Computed values

ilmenite-type zinc metastannate, -3% uniaxial strain parallel to [0001] | PBEsol | mean electron effective mass: 0.19 m_e
V-Sn compound VSn (space group No. 198) | r2SCAN | volume: 17.7 Å³/atom
AgYS2O8 (space group C2/m) | PBEsol (remark: doubtful) | hole mass (harmonic mean over directions): 2.946 m_e
cubic LuCu₅, constrained to the UCu₅ lattice | LDA+SOC | density of states within about 0.2 eV of the Fermi level: 0.511 states/eV per atom
Ti-Ta-W compound TiTa₂W₆ (space group No. 162) | EAM (force field) | lowest optical phonon at the zone centre (negative if imaginary): 85.28 cm⁻¹
CdZn₃S₄ (cadmium zinc sulfide) (space group No. 121) | HSE06 | volume: 21.1 Å³/atom
Sn₄Te₅S (space group No. 12) | r2SCAN | calculated band gap: 0.00 eV
Co5Ru4 (space group I4/mmm) | r2SCAN | density: 10.41 g/cm³ | mean distance to the nearest neighbour: 2.539 Å | lattice constant a: 7.741 Å | lattice constant c: 3.721 Å | mean distance from the Ru site to its 12 nearest neighbours: 2.610 Å
NaCaLuH₆ (sodium calcium lutetium hydride) (space group No. 174), under biaxial strain of +1.6% in the (112̄0) plane | r2SCAN | energy relative to the unstrained cell: 1.735 meV/atom | mean in-plane stress, positive in tension: 1.870 GPa
Mo-Pt compound MoPt₃ (space group No. 47) | MS-B86bl | density of states within about 0.2 eV of the Fermi level: 0.661 states/eV per atom | mean Fermi velocity: 5.699 10⁵ m/s | energy relative to the Pmmn structure: 32.60 meV/atom
rutile SnO2 (space group P42/mnm), -2.25% biaxial strain in the (100) plane | HSE06 | volume: 11.8 Å³/atom; vs measured: unstrained SnO2 (P42/mnm): volume 11.92 Å³/atom (diffraction)
La₂Mo₂C₃ (lanthanum molybdenum carbide) (space group No. 12), under biaxial strain of -1.5% in the (100) plane | PBEsol | energy relative to the unstrained cell: 4.322 meV/atom | mean in-plane stress, positive in tension: -2.825 GPa
Ti2VPd12 (space group I4/m) | SevenNet-0 (machine-learned potential) | elastic constant C44: 68.66 GPa | Poisson's ratio (Hill average): 0.417 | longitudinal speed of sound in a polycrystal: 4.552 km/s | transverse speed of sound in a polycrystal: 1.715 km/s | elastic Debye temperature: 234.1 K
Mo-Au compound MoAu₂ (space group No. 63), constrained to the MoPd₂ lattice | PBEsol | density of states within about 0.2 eV of the Fermi level: 0.778 states/eV per atom
Ba3ZrTi2O9 (space group Amm2), -0.5% biaxial strain in the (001) plane | evGW0@r2SCAN | calculated band gap: 3.89 eV
C₆H₆Cl₆FeO₉Ru₂ (space group No. 2), 1 GPa | TASK | net magnetic moment: 0.13 μB/atom